First-principles data

In₂GaAlSb₄ in P3m1 by PBEsol (remark: without LO-TO splitting) => highest optical phonon frequency at Γ 306 cm⁻¹
tellurium-I by PBE (remark: without LO-TO splitting) => highest optical phonon frequency at Γ 130 cm⁻¹ [measured: highest zone-centre phonon 140 cm⁻¹ (trigonal, 300 K, Raman scattering)]